Computed values

- HgGa2Se2 (R-3m): HSE06 computed smallest direct band-gap energy E_g,dir 1.70 eV, computed E_g^SOC 1.66 eV
- monoclinic Na2Ti2O5 (C2/m, #12): HSE06 computed smallest direct band-gap energy E_g,dir 4.89 eV
- orthorhombic Sb2TeS5 (Pmmn, #59): HSE06 computed smallest direct band-gap energy E_g,dir 0.89 eV
- NaReO4 (I41/a): HSE06 computed smallest direct band-gap energy E_g,dir 5.05 eV, computed E_g^SOC 5.00 eV
- KTmO2 (R-3m): HSE06 (remark: 4f levels left out) computed smallest direct band-gap energy E_g,dir 5.72 eV, computed E_g^SOC 5.64 eV
- orthorhombic SrPbO3 (Pnma, #62): HSE06 computed smallest direct band-gap energy E_g,dir 1.43 eV, computed E_g^SOC 1.41 eV; vs lab value: band gap 1.76 eV (optical)
- Sr2CuTeO6 (I4/m): r2SCAN+U computed smallest direct band-gap energy E_g,dir 2.23 eV, computed E_g^SOC 2.06 eV
- orthorhombic MgZn3Se4 (Pmn2_1, #31): HSE06 computed smallest direct band-gap energy E_g,dir 2.79 eV